Calculated properties

When SrAu5 in P6/mmm (+0.75% uniaxial strain along [0001]) is calculated with PBE, the minimum optical phonon frequency ω_min at the Γ point (imaginary modes negative) is 37.87 cm-1.
We ran LDA on InScZnO₄ in No. 160 and found that its minimum optical phonon frequency ω_min at the Γ point (imaginary modes negative) is 81.13 cm-1.
When cubic Ag₂O in No. 224 ((001) biaxial strain, ε = -0.8%) is calculated with HSE06, the calculated band gap Eg is 1.2 eV. Experimentally, unstrained Ag2O (Pn-3m) has a band gap of 1.2 eV (300 K).
We ran PET-MAD-S 1.6 (machine-learned potential) on ZrSiC₂ in No. 156 and found that its mean atomic volume is 13 A^3/atom.
We ran PBEsol on rhombohedral BaTiO₃ and found that its mean atomic volume is 13 A^3/atom. Experimentally, BaTiO3 (R3m) has a volume of 12.83 Å³/atom (diffraction).
We ran rSCAN on GeTeO₄ in No. 65 and found that its calculated lowest direct band-gap energy E_dir is 1.918 eV.
We ran PET-OMAD-S (machine-learned potential) on 2H-Si₀.₅Ge₀.₅ ([112̄0] axis strained uniaxially by -1.5%) and found that its minimum optical phonon frequency ω_min at the Γ point (imaginary modes negative) is 66.71 cm-1.
We ran PET-MAD-S 1.6 (machine-learned potential) on Co3NiSi8 in Cmmm (at 4 GPa) and found that its mean atomic volume is 12 A^3/atom.